Calculated properties

* LiOCN (R3m): r2SCAN volume per atom 10.8 Å3/atom
* GeS (Pca2_1): rev-vdW-DF2 volume per atom 21.3 Å3/atom; vs expt.: GeS (Pnma): volume 20.54 Å³/atom (diffraction)
* Y2O6S (C2/c): r2SCAN volume per atom 11.8 Å3/atom
* AuLaSb2 (P4/nmm): r2SCAN+rVV10 volume per atom 26.1 Å3/atom; vs expt.: volume 25.66 Å³/atom (diffraction)
* NdPO4 (C222): PBEsol volume per atom 14.4 Å3/atom; vs expt.: NdPO4 (P21/c): volume 12.14 Å³/atom (diffraction)
* Al2Sm2SrO7 (I4/mmm): r2SCAN volume per atom 11.4 Å3/atom
* TlGeI3 (Pnma): r2SCAN+rVV10 volume per atom 35.9 Å3/atom
* Cd2GeO4 (Pna21): r2SCAN volume per atom 13.1 Å3/atom; vs expt.: Cd2GeO4 (Pnma): volume 13.54 Å³/atom (diffraction)
* HfScO2Br2 (Pmm2): HSE06+D3 volume per atom 19.6 Å3/atom
* AgPtBa2 (P-3m1): r2SCAN volume per atom 36.7 Å3/atom
* ThCe2Na3 (P-3m1): r2SCAN volume per atom 34.4 Å3/atom
* 3R-TaSe2: r2SCAN+rVV10 volume per atom 22.4 Å3/atom; vs expt.: TaSe2 (P63/mmc): volume 21.75 Å³/atom (diffraction)
* NbSBr (Imm2): r2SCAN volume per atom 22.9 Å3/atom
* RhOs2CeB2 (Cmmm): r2SCAN volume per atom 13.4 Å3/atom
* Sn2EuP2 (P-3m1): r2SCAN volume per atom 27.2 Å3/atom
* Ni3Sc2TbSb3 (I-4m2): PBEsol volume per atom 19.1 Å3/atom
* Al2Ba3Si2H4 (R-3m): r2SCAN+rVV10 volume per atom 20.9 Å3/atom
* Ga2BaO4 (P6_322): r2SCAN volume per atom 15.9 Å3/atom
* NiCo2Ti (P4/mmm): r2SCAN volume per atom 11.6 Å3/atom
* InPdTm (P-62m): r2SCAN volume per atom 21.0 Å3/atom
* BiY2O4I (P4/mmm): r2SCAN volume per atom 18.9 Å3/atom
* Na2PO3 (C2/m): r2SCAN volume per atom 13.0 Å3/atom
* PbTeO3 (P4_1): r2SCAN volume per atom 17.3 Å3/atom; vs expt.: PbTeO3 (C2/c): volume 17.79 Å³/atom (diffraction)
* SnCsBr2Cl (Pnma): r2SCAN+rVV10 volume per atom 34.5 Å3/atom